{"compound": "calcia (CaO)", "space_group": "P4_2/mnm, no. 136", "lab value": "CaO (NaCl type, Fm-3m): smallest direct gap 6.88 eV (single crystal, 2 K, direct gap at X point)", "method": "PBEsol", "theoretical minimum direct energy gap [eV]": 3.038}
{"compound": "In3P2", "space_group": "R-3m, no. 166", "method": "PET-OMAD-S (machine-learned potential)", "lowest zone-centre optic mode frequency (negative when imaginary) [cm^-1]": 59.17}
{"compound": "TiSn3S3Se5", "space_group": "P3m1, no. 156", "method": "optB88-vdW", "mh* (harmonic average over directions) [m0]": 0.909}
{"compound": "ordered Mg0.25Zn0.75O", "space_group": "P-43m, no. 215", "system": "at 4 GPa", "lab value": "Mg0.25Zn0.75O (alloy, wurtzite, P63mc): band gap 3.8 eV (film, 300 K, optical absorption)", "method": "HSE06", "theoretical Eg [eV]": 2.99}
{"compound": "ordered Ga0.4Al0.6P0.6As0.4", "space_group": "R3m, no. 160", "method": "r²SCAN+rVV10", "electron effective mass m* [m0]": 0.35}
{"compound": "rubidium indium molybdate (RbInMo2O8)", "space_group": "P-3m1, no. 164", "method": "LDA", "lowest zone-centre optic mode frequency (negative when imaginary) [cm^-1]": -59.90}
{"compound": "TiPd2Cd", "space_group": "P4/mmm, no. 123", "system": "on the lattice of TiPd2In", "method": "optB86b-vdW", "density of states within about 0.2 eV of the Fermi energy [states/eV per atom]": 1.005, "Fermi-surface average of vF [10⁵ m/s]": 2.679}
{"compound": "ordered In0.5Al0.5P0.25Sb0.75", "space_group": "R3m, no. 160", "method": "PBEsol", "remark": "without LO-TO splitting", "ω_max(Γ) [cm^-1]": 411}
{"compound": "LaScIn2O6", "space_group": "R-3", "system": "+1.6% uniaxial strain along [11-20], other dimensions held", "method": "PBEsol", "static k value": 17.2}
{"compound": "Pd2AlSn3", "space_group": "Pn-3m, no. 224", "method": "r²SCAN", "volume per atom [Å^3/atom]": 21.2}
{"compound": "MgAgCl3", "space_group": "R-3, no. 148", "system": "+4.5% biaxial strain in the (0001) plane", "method": "PBEsol", "strain-induced change in total energy [meV atom⁻¹]": 8.328, "average in-plane stress (σxx + σyy)/2 (tensile > 0) [GPa]": 2.719}
{"compound": "BaCuGe3", "space_group": "I4mm", "method": "r²SCAN", "bulk elastic modulus [GPa]": 66}
{"compound": "VMoC2", "space_group": "R3m", "method": "r²SCAN", "density of states within about 0.2 eV of the Fermi energy [states/eV per atom]": 0.481, "Fermi-surface average of vF [10⁵ m/s]": 3.768, "direction-averaged Drude plasma frequency [eV]": 4.430, "basal-plane Drude plasma energy ħω_p [eV]": 4.043, "bare c-axis plasma frequency ωp,c [eV]": 5.118, "directionally averaged resistivity–mean free path product [10⁻¹⁶ Ω m²]": 10.15}
{"compound": "Ba2LaZrO6", "space_group": "C2/m", "method": "v2-sregTM", "density of states within about 0.2 eV of the Fermi energy [states/eV per atom]": 1.102}
{"compound": "LuMn2Si2", "space_group": "I4/mmm", "method": "WC", "magnetization M [Bohr magnetons per atom]": 0.67}
{"compound": "Na2ZnSnS4", "space_group": "I-42m, no. 121", "method": "r²SCAN", "remark": "without LO-TO splitting", "ω_max(Γ) [cm^-1]": 344}
{"compound": "Si3GeSn2", "space_group": "I-4m2, no. 119", "method": "LDA", "remark": "without LO-TO splitting", "ω_max(Γ) [cm^-1]": 374}
{"compound": "ordered Cd0.25Hg0.5Zn0.25S", "space_group": "Cm, no. 8", "system": "-1% uniaxial strain along [100]", "method": "PBEsol", "strain-induced change in total energy [meV atom⁻¹]": 0.532, "uniaxial normal stress (compression negative) [GPa]": -0.724}
{"compound": "silver(I) cyanide (AgCN)", "space_group": "P6mm, no. 183", "method": "HSE06+D3(BJ)", "electron effective mass m* [m0]": 0.35}
{"compound": "ordered Cd0.5Zn0.5SiAs2", "space_group": "I-4, no. 82", "method": "PBEsol", "elastic modulus C13 [GPa]": 55.00, "elastic modulus C33 [GPa]": 99.56, "elastic modulus C44 [GPa]": 50.15, "Poisson's ratio (Hill)": 0.274, "longitudinal wave velocity of the polycrystalline aggregate [km s⁻¹]": 4.954, "transverse elastic wave velocity in the polycrystal [km s⁻¹]": 2.765}
{"compound": "CsSbS2", "space_group": "R-3m, no. 166", "method": "HSE06", "theoretical minimum direct energy gap [eV]": 1.922}
{"compound": "zircon-type hafnium orthosilicate", "system": "+2% biaxial strain in the (100) plane", "lab value": "unstrained HfSiO4 (I41/amd): volume 10.73 Å³/atom (diffraction)", "method": "r²SCAN+SOC", "volume per atom [Å^3/atom]": 11.1}
{"compound": "Ga2Al4Sb3As3", "space_group": "Pmm2", "method": "LDA", "E_form [eV/atom]": -0.23}
{"compound": "AgPdAu6", "space_group": "I4/mmm", "method": "HSEsol", "volume per atom [Å^3/atom]": 16.6}
{"compound": "FeAlH6", "space_group": "R-3, no. 148", "method": "PBEsol", "E_form [eV/atom]": 0.15}
{"compound": "CdMnCr4Se8", "space_group": "F-43m, no. 216", "method": "PBEsol", "magnetization M [Bohr magnetons per atom]": 1.21}
{"compound": "YTaGe", "space_group": "P4/nmm, no. 129", "method": "HSE06", "volume per atom [Å^3/atom]": 21.1}
{"compound": "ordered Ga0.5Al0.5N", "space_group": "R-3m, no. 166", "system": "+0.8% uniaxial strain along [11-20]", "method": "r²SCAN", "lowest zone-centre optic mode frequency (negative when imaginary) [cm^-1]": 187.1, "lattice thermal conductivity (κxx + κyy + κzz)/3 at room temperature [W/m-K]": 19.13, "κL perpendicular to c at room temperature [W/m-K]": 18.94, "κL,c(300 K) [W/m-K]": 19.50, "isotropic average of the lattice thermal conductivity tensor at room temperature in the absence of isotopic disorder [W/m-K]": 19.27}
{"compound": "ZrNi2P2", "space_group": "I4/mmm, no. 139", "system": "+1% biaxial strain in the (100) plane", "method": "HSE06", "theoretical Eg [eV]": 0.00}
{"compound": "ordered CuInS1.5Te0.5", "space_group": "C2, no. 5", "method": "vdW-DF3-opt2", "E_form [eV/atom]": -0.46}
{"compound": "YPt3P", "space_group": "P4mm, no. 99", "system": "-1% biaxial strain in the (001) plane", "method": "PBEsol", "theoretical Eg [eV]": 0.00}
{"compound": "Zn4SSe2Te", "space_group": "I-42m", "method": "PBEsol", "remark": "without LO-TO splitting", "ω_max(Γ) [cm^-1]": 296}